Computed values

[bond-order (force field)] cubic zinc telluride (ZnTe) (#216), -1% isotropic strain within the (110) plane: volume = 27.1 Å³ per atom; vs lab value: unstrained ZnTe (F-43m): volume 28.22 Å³/atom (diffraction)
[DFT (LDA)] willemite-II Si3N4 (I-43d), -2% biaxial strain in the (001) plane: volume = 9.3 Å³ per atom; vs lab value: unstrained Si3N4 (P63/m): volume 10.39 Å³/atom (150 K, diffraction)
[DFT-PBEsol] orthorhombic ordered Mg₀.₂Cd₀.₄Zn₀.₄Te (#44), +2% isotropic strain within the (001) plane: volume = 31.9 Å³ per atom
[DFT-PBE] rhombohedral AgAl₃Co (#160): volume = 15.3 Å³ per atom
[DFT-PBEsol] Ga2PSb (P-4m2): volume = 24.1 Å³ per atom
[WC] tetragonal Ag₃Ni₃Sn₂ (#115): volume = 15.4 Å³ per atom
[DFT-PBEsol] monoclinic Cu₂Na₂O₆Te (#12), uniaxial strain ε = +1.5% along [001]: volume = 12.5 Å³ per atom; vs lab value: unstrained Cu2Na2O6Te (C2/m): volume 12.23 Å³/atom (200 K, diffraction)
[DFT-PBEsol] hexagonal dinickel silicide: volume = 10.6 Å³ per atom; vs lab value: volume 10.51 Å³/atom (diffraction)